Calculated properties

When SnPtS4 in #156 (-3% biaxial strain in the (0001) plane, other dimensions held) is calculated with r2SCAN+rVV10, the electron effective mass m* is 0.52 m_e.
Measurements on Cr2Al (I4/mmm) at ambient pressure find a density of 5.633 g/cm³ (X-ray). Measurements on Cr2Al (MoSi2 type, I4/mmm) at ambient pressure find a = 3.001, c = 8.637 Å. We ran r2SCAN on C11b Cr2Al (at 4 GPa) and found that its lattice constant a is 2.913 Å, its c-axis lattice parameter is 8.568 Å, its D_calc is 5.984 g/cm^3, its avg. NN distance rNN is 2.429 Å, its minimum first-shell distance around Cr is 2.345 Å and its distance from chromium to the furthest atom in its first coordination sphere is 2.345 Å.
We ran TASK on HfZr2SSe5 in #156 and found that its electron effective mass m* is 0.60 m_e.
When TiTcPtAl in #216 is calculated with sX-LDA, the theoretical electronic band gap is 0.20 eV.
We ran LDA on RuNiPtIn in F-43m and found that its total magnetic moment per atom is 0.23 μ_B/atom.
When IrCo2 in #164 is calculated with LDA, the total magnetic moment per atom is 0.00 μ_B/atom.
We ran HSE06 on CrFCl2 in #71 (+1% biaxial strain in the (001) plane) and found that its orientationally averaged effective hole mass (harmonic average) is 1.821 m_e and its largest atomic spin magnetic moment is 2.930 μ_B.
When Ba2BiSbO6 in #148 (-0.5% biaxial strain in the (0001) plane) is calculated with PET-MAD-S 1.6 (machine-learned potential), the energy difference ΔE with respect to the unstrained lattice is 0.532 meV/atom and the avg. in-plane stress (+ = tension) is -1.076 GPa.
We ran r2SCAN on Pb3Ge5 in #160 (on the lattice of Sn3Ge5) and found that its density of electronic states g(E) within roughly 0.2 eV on either side of the Fermi level is 0.194 states/eV per atom.
We ran PET-OMat-S (machine-learned potential) on NaMg2AlSe4 in #121 and found that its volume is 27.2 Å^3/atom.
When CsTmS2 in #166 (+2% biaxial strain in the (0001) plane) is calculated with SevenNet-l3i5 (machine-learned potential), the volume is 29.5 Å^3/atom.
When Ir4SiGe in Pmn21 (+5.4% shear strain between [100] and [001]) is calculated with r2SCAN, the density of electronic states g(E) within roughly 0.4 eV on either side of the Fermi level is 0.479 states/eV per atom, the energy difference ΔE with respect to the unstrained lattice is 13.72 meV/atom and the shearing stress is 5.766 GPa.
When K6OSe2 in #164 (+1.5% shear strain between [1-100] and [0001]) is calculated with HSE06+BSE, the electron–hole binding energy of the lowest direct excitonic state is 0.684 eV and the E_opt (first bright exciton) is 2.009 eV.
When ZnPbSeTe in #156 is calculated with PBEsol, the orientationally averaged effective hole mass (harmonic average) is 0.345 m_e.
We ran HSE06+D3 on HfSe3 in #63 (+1% biaxial strain in the (010) plane) and found that its theoretical minimum direct band gap is 1.280 eV, its energy difference ΔE with respect to the unstrained lattice is 1.902 meV/atom and its avg. in-plane stress (+ = tension) is 1.302 GPa.
We ran optB86b-vdW on CrIrPd6 in P4/mmm (remark: doubtful) and found that its density of electronic states g(E) within roughly 0.2 eV on either side of the Fermi level is 1.406 states/eV per atom, its near-EF spin polarization is 20.93 % and its largest atomic spin magnetic moment is 2.965 μ_B.
We ran PBEsol on CoAg2AuIn2 in #156 and found that its total magnetic moment per atom is 0.16 μ_B/atom.
We ran r2SCAN on Ba3SnO5 in #215 and found that its ΔHf is -2.53 eV atom⁻¹.
When MgCd3Ga5 in #42 (+3.6% shear strain between [100] and [001]) is calculated with HSEsol, the density of electronic states g(E) within roughly 0.2 eV on either side of the Fermi level is 0.322 states/eV per atom.
In the lab, SrMnBi2 (I4/mmm) shows an ordered moment of 3.75 μB (single crystal, for Mn, 10 K, single-crystal neutron diffraction). We ran N12 on SrMnBi2 in #119 and found that its largest atomic spin magnetic moment is 3.413 μ_B.
We ran HSE06 on Au2GaGe2 in #36 and found that its volume is 20.9 Å^3/atom.
Experiment gives ScPd3 (Pm-3m) a volume of 15.79 Å³/atom (diffraction). We ran rVV10 on AuCu3-type ScPd3 and found that its volume is 16.4 Å^3/atom.
We ran PBEsol on LuI3O9 in P21/c and found that its volume is 14.3 Å^3/atom.
We ran r2SCAN on CdSiN2 in #122 (-2.4% biaxial strain in the (001) plane) and found that its volume is 11.6 Å^3/atom.
We ran BLYP on Ba2SrTlO in #123 and found that its volume is 33.9 Å^3/atom.
When Ac2HfN2S2 in #139 (+3% uniaxial strain along [001]) is calculated with PBEsol, the volume is 20.0 Å^3/atom.
When CuCo5Ge3 in #193 is calculated with PBEsol+DMFT, the maximum PM-phase persistent d-shell moment is 0.402 μ_B, the maximum short-time (τ = 0) d-shell moment is 1.451 μ_B and the quasiparticle mass enhancement factor m*/mb is 1.627.
When Rh4Ir2In2BC in #139 (on the lattice of Rh4Ni2In2BC) is calculated with SCAN, the density of electronic states g(E) within roughly 0.2 eV on either side of the Fermi level is 0.456 states/eV per atom.
We ran r2SCAN+D3(BJ) on C8H6N2O2Te4 in #2 (-1% biaxial strain in the (010) plane) and found that its density of electronic states g(E) within roughly 0.4 eV on either side of the Fermi level is 0.086 states/eV per atom.
When Cd4HgZnTe6 in #156 (+2% uniaxial strain along [0001]) is calculated with PBEsol, the volume is 33.5 Å^3/atom.
When Pb2MgSe3 in Immm (+2% biaxial strain in the (001) plane) is calculated with HSE06, the electron effective mass m* is 0.20 m_e.
We ran HSE06 on Pt4Ni3PdAu4Al4 in #107 (on the lattice of Pt4Ni3PdAu4Ga4) and found that its density of electronic states g(E) within roughly 0.4 eV on either side of the Fermi level is 0.250 states/eV per atom.